Calculated properties

We ran GFN1-xTB (tight binding) on tetragonal AgI (space group P4/nmm) (+3% biaxial strain in the (001) plane) (remark: doubtful: it relaxed to a cell whose proportions differ from the given one's by over 8%) and found that its lowest optical phonon at the zone centre (negative if imaginary) is -36.30 cm⁻¹.
We ran WC on Zn3PBi (space group Pmm2) and found that its volume is 21.7 Å³ per atom.
We ran rigid-ion Morse (force field) on Mg<sub>2</sub>O<sub>7</sub>Zn<sub>5</sub> (space group R3m, rhombohedral) (remark: without LO-TO splitting) and found that its highest zone-center phonon frequency is 704 cm⁻¹.
We ran PBE on AlAsPTl (space group Pmn2<sub>1</sub>, orthorhombic) (remark: without LO-TO splitting) and found that its highest zone-center phonon frequency is 391 cm⁻¹.
When cubic BaNbO<sub>3</sub> is calculated with SevenNet-l3i5 (machine-learned potential), the formation energy is -2.76 eV per atom.
When TaOS (space group Cmmm) (at 8 GPa) is calculated with PBE, the longest distance from Ta to its first shell of neighbours is 2.067 Å and the change in volume is -4.168 %.
We ran LAK on Ni<sub>3</sub>PtSi<sub>4</sub> (space group Pm, monoclinic) and found that its computed band gap is 0.00 eV.
Experiment gives BaZr0.5Sn0.5O3 (alloy, Pm-3m) at ambient pressure a band gap of 4.2 eV (UV-vis diffuse reflectance at room temperature). We ran PBE on Ba<sub>2</sub>O<sub>6</sub>SnZr (space group Fm-3m, cubic) (at p = 5 GPa) and found that its computed band gap is 4.13 eV.